Task: estimate the HSE06 result for SrPt in Fm-3m.
Answer: calculated smallest direct band-gap energy Eg,dir 0.41 eV

Q: What does HSE06 give for RaCdSnTe4 in I-4?
A: The calculated smallest direct band-gap energy Eg,dir is 1.16 eV.

Task: estimate the HSE06 result for Sr3NiRu2O9 in P-3c1.
Answer: calculated smallest direct band-gap energy Eg,dir 2.47 eV and ρ_calc 6.15 g/cm^3

Q: What does HSE06 give for Sr3AsCl3 in Pm-3m?
A: The calculated smallest direct band-gap energy Eg,dir is 2.42 eV.

Q: What does r2SCAN give for ordered Ta0.75Nb0.25O2 in C2?
A: The calculated smallest direct band-gap energy Eg,dir is 0.30 eV.

Q: What does HSE06 give for ordered CdTe0.6Se0.4 in R3m?
A: The calculated smallest direct band-gap energy Eg,dir is 1.07 eV.

Task: estimate the HSE06 result for Sc2Hf5O13 in P1.
Answer: calculated smallest direct band-gap energy Eg,dir 6.18 eV

Q: What does HSE06 give for Mg2In2S5 in P-3m1?
A: The calculated smallest direct band-gap energy Eg,dir is 2.16 eV.

Q: What does HSE06 give for KAsSe2 in Cc?
A: The calculated smallest direct band-gap energy Eg,dir is 2.42 eV.

Q: What does r2SCAN+U+rVV10 give for FeInO3 in R3m?
A: The calculated smallest direct band-gap energy Eg,dir is 1.99 eV.

Q: What does r2SCANh give for CuPdF4 in P21?
A: The calculated smallest direct band-gap energy Eg,dir is 2.51 eV and the ρ_calc is 5.44 g/cm^3.

Q: What does PBE give for CsTl2VS4 in I-42m?
A: The calculated smallest direct band-gap energy Eg,dir is 2.08 eV.

Q: What does r2SCAN give for K2BaCr2O8 in R-3m?
A: The calculated smallest direct band-gap energy Eg,dir is 3.39 eV.

Task: estimate the r2SCANh result for defect chalcopyrite CdAl2S4 in I-4.
Answer: calculated smallest direct band-gap energy Eg,dir 4.07 eV, ρ_calc 3.06 g/cm^3 and energy relative to the most stable decomposition products -43 meV per atom
Experimentally, it has an optical gap of 3.94 eV (assuming a direct transition, at 85 K, from optical transmittance and reflectance, on a single crystal) and a density of 3.06 g/cm³ (thiogallate).

Q: What does HSE06 give for antifluorite potassium monoxide?
A: The calculated smallest direct band-gap energy Eg,dir is 3.58 eV, the ρ_calc is 2.39 g/cm^3 and the energy relative to the most stable decomposition products is -139 meV per atom.
In experiments on it, the density is 2.32 g/cm³ (cubic, 298 K).

Q: What does r2SCAN give for LiFeF4 in P21/c?
A: The calculated smallest direct band-gap energy Eg,dir is 2.41 eV.

Q: What does HSE06 give for rucklidgeite (PbBi2Te4) in R-3m?
A: The calculated smallest direct band-gap energy Eg,dir is 0.94 eV.

Q: What does r2SCANh give for Pb2MgTeO6 in Fm-3m?
A: The calculated smallest direct band-gap energy Eg,dir is 4.27 eV, the ρ_calc is 8.72 g/cm^3 and the energy relative to the most stable decomposition products is 8 meV per atom.

Task: estimate the r2SCAN+U result for cesium hexafluorotitanate(IV) (Cs2TiF6) in Fm-3m.
Answer: calculated smallest direct band-gap energy Eg,dir 5.78 eV

Task: estimate the HSE06 result for ordered Mg2.5Cd0.5Sb2 in P3m1.
Answer: calculated smallest direct band-gap energy Eg,dir 1.33 eV, ρ_calc 4.57 g/cm^3 and energy relative to the most stable decomposition products 10 meV per atom

Task: estimate the r2SCAN+U result for lithium pentaferrite (LiFe5O8) in R3m.
Answer: calculated smallest direct band-gap energy Eg,dir 1.99 eV

Task: estimate the HSE06 result for Na6O(SO4)S in F-43m.
Answer: calculated smallest direct band-gap energy Eg,dir 3.07 eV

Task: estimate the HSE06 result for Mg3Cd4TeS6 in R3.
Answer: calculated smallest direct band-gap energy Eg,dir 2.73 eV

Task: estimate the HSE06 result for RbCuF4 in I4/mcm.
Answer: calculated smallest direct band-gap energy Eg,dir 3.38 eV